formula & symmetry & case & method & remark & result & expt. \\
\hline
Sc$_{3}$FeIn$_{3}$Ge$_{2}$ & P31m, trigonal & point defect $\mathrm{Sc_{Ge}}^{×}$, 27-atom host supercell, chemical potentials taken from the elemental phases & DFT (PBEsol) & - & formation energy 3.15 eV & - \\
Mo$_{4}$S$_{5}$Se$_{2}$Te & Pm, monoclinic & two-dimensional (2D) nanosheet, 2-layer & rVV10 & doubtful & electron affinity 3.99 eV & - \\
Cs$_{2}$MnI$_{6}$ & Fm-3m, cubic & - & DFT (r2SCAN) & - & bulk modulus 11 GPa & - \\
YLuSi$_{2}$ & Pm, monoclinic & - & hybrid DFT (HSE06) & - & density of states within about 0.4 eV of the Fermi level 0.398 states/eV per atom; shear modulus (Hill average) 73.77 GPa; Young's modulus (Hill average) 176.7 GPa; energy of mixing from YSi and LuSi in the Cmcm structure 5.231 meV/atom; Poisson's ratio (Hill average) 0.198; longitudinal speed of sound in a polycrystal 5.540 km/s & - \\
Mg$_{2}$Cd$_{3}$Se$_{2}$Te$_{3}$ (010) & Imm2, orthorhombic & 6.7-Å-thick slab & DFT-LDA & doubtful: it includes the strain energy of another functional's geometry & surface energy 0.48 J/m2 & - \\
La$_{3}$RhPt$_{2}$In$_{3}$ & P31m, trigonal & - & PBEsol+DMFT & - & largest lasting moment of a d shell in the paramagnet 0.052 μB; largest instantaneous moment of a d shell 1.151 μB & - \\
Mg$_{3}$Y$_{3}$Hg$_{3}$Tl$_{2}$In & Imm2, orthorhombic & - & DFT (PBEsol) & - & density of states within about 0.4 eV of the Fermi level 0.327 states/eV per atom; energy of mixing from MgYHgTl and MgYHgIn in the F-43m structure -0.196 meV/atom & - \\
Y$_{2}$ScInN$_{4}$ & Cmmm, orthorhombic & point defect $\mathrm{V_{In}}^{×}$, 32 atoms/cell & hybrid DFT (HSE06) & doubtful: a hybrid seldom loses a moment, so this one has probably kept a false state from its start & calculated widest gap near the Fermi level 1.815 eV; calculated gap between filled and empty levels 0.000 eV; net spin moment of the cell 0.000 μB; largest spin moment on one atom 0.000 μB & - \\
InGa$_{3}$Se$_{4}$Te$_{2}$ & Cm, monoclinic & point defect $\mathrm{S_{Te}}$ (next to 3 Ga), with 25% sulfur & r²SCAN+D4 & - & calculated widest gap near the Fermi level 0.960 eV; calculated gap between filled and empty levels 0.960 eV & - \\
Ca2PtAu & P4/mmm & - & DFT (r2SCAN) & - & density of states within about 0.4 eV of the Fermi level 0.422 states/eV per atom & - \\
Cr$_{4}$Ga (101) & I4/m, tetragonal & 7.9-Å-thick slab & hybrid DFT (HSE06) & - & work function 3.66 eV & - \\
Lu$_{3}$Ni$_{2}$PdPb$_{3}$ & P-62m, hexagonal & - & DFT-LDA & - & density of states within about 0.4 eV of the Fermi level 0.464 states/eV per atom & - \\
Ga6P2AsSb3 & P1 & neutral Ga vacancy (site 3 of 6), 24-atom cell, from the pure elements & r²SCAN+SOC & doubtful: it includes the strain energy of another functional's geometry & formation energy 2.73 eV & - \\
PtNi3O6 & R3 & neutral Ni vacancy (site 3 of 3), 40-atom cell & PBEsol+DMFT & - & largest lasting moment of a d shell in the paramagnet 1.743 μB; largest instantaneous moment of a d shell 1.845 μB & - \\
Ti2TaMn & P4/mmm & (110) surface, 8.4 Å film & optB88-vdW & - & calculated band gap 0.00 eV & - \\
Ta$_{8}$Cr$_{15}$Mo & R-3m, rhombohedral & - & DFT (r2SCAN) & - & density of states within about 0.4 eV of the Fermi level 0.959 states/eV per atom & - \\
4H-Ag & P6$_{3}$/mmc, hexagonal & point defect $\mathrm{Sc_{Ag}}$ (site 2 of 2), substitution level 1/36 & DFT (r2SCAN) & doubtful: the k-mesh, or the interpolation on it, may be too coarse & density of states within about 0.4 eV of the Fermi level 0.287 states/eV per atom & - \\
CsNiF$_{3}$ & R3m, rhombohedral & point defect $\mathrm{Sb_{Ni}}$ (site 1 of 2), substitution level 1/6 & DD-r²SCANH & doubtful: the moment doesn't fit the electron count, so bands are partly filled on this k-mesh & calculated widest gap near the Fermi level 4.965 eV; calculated gap between filled and empty levels 0.000 eV; net spin moment of the cell 2 μB; largest spin moment on one atom 1.830 μB & - \\
Ag$_{2}$SiAs$_{2}$ (110) & I-42d, tetragonal & 7.2-Å-thick slab & sX-LDA & - & electron affinity 4.13 eV & - \\
Fe2Pt2Ni3 & C2/m & (100) surface, 4.1 Å film & DFT (PBEsol) & - & work function 4.84 eV & - \\
GaAl$_{6}$As$_{7}$ & R3, rhombohedral & point defect $\mathrm{Si_{As}}$ (site 1 of 3), substitution level 1/28 & hybrid DFT (HSE06) & - & calculated widest gap near the Fermi level 1.859 eV; calculated gap between filled and empty levels 0.000 eV & - \\
BaZnIn$_{6}$ & P4/mmm, tetragonal & point defect $\mathrm{V_{In}}^{×}$ (next to 5 In), 32-atom host supercell, chemical potentials taken from the elemental phases & DFT-LDA & doubtful: it includes the strain energy of another functional's geometry & formation energy 0.63 eV & - \\
Ga$_{3}$PAs$_{2}$ & C222$_{1}$, orthorhombic & - & r²SCAN+SOC & doubtful: it includes the strain energy of another functional's geometry & formation energy -0.48 eV/atom & - \\
Sc$_{2}$Mo$_{2}$Cr$_{7}$Co & Pm, monoclinic & dopants far apart & hybrid DFT (HSE06) & doubtful: it includes the strain energy of another functional's geometry & interaction energy of the pair (negative for attraction) -0.153 eV & - \\
CoNi$_{4}$ (101) & I4/m, tetragonal & 8.8-Å-thick slab & hybrid DFT (HSE06) & - & net magnetic moment 1.12 μB/atom & - \\
Rh$_{7}$Ni$_{2}$ & P-31m, trigonal & - & hybrid DFT (HSE06) & - & net magnetic moment 0.51 μB/atom & - \\
TiV2WN2 & Imm2 & - & r²SCAN+SOC & - & calculated band gap 0.00 eV & - \\
KAsSeO$_{6}$ & P312, trigonal & - & hybrid DFT (HSE06) & - & lattice constant a 4.804 Å; lattice constant c 6.121 Å; density 3.922 g/cm³; mean distance to the nearest neighbour 1.905 Å; shortest distance between two atoms 1.796 Å & - \\
PdIn$_{2}$ (100) & I4/mcm, tetragonal & 9.8-Å-thick slab & DFT (r2SCAN) & - & work function 4.02 eV & - \\
NiRu$_{3}$Co$_{4}$Si$_{3}$Ge & Pm, monoclinic & - & PBEsol+DMFT & - & largest lasting moment of a d shell in the paramagnet 0.478 μB; largest instantaneous moment of a d shell 1.489 μB; mass enhancement of the quasiparticles 1.542 & - \\
CaSnO$_{3}$ (100) & Pnma, orthorhombic & 11.4-Å-thick slab & DFT (PBEsol) & - & ionization energy 6.29 eV & CaSnO3 (Pnma): ionisation energy = 8.305 eV (film, 12 nm, in situ UPS) \\
Pt$_{3}$TeS$_{5}$ & - & point defect $\mathrm{V_{S}}^{×}$ (site 5 of 5) in a sheet, 27-atom host supercell, chemical potentials taken from the elemental phases & DFT (PBEsol) & - & formation energy 2.31 eV & - \\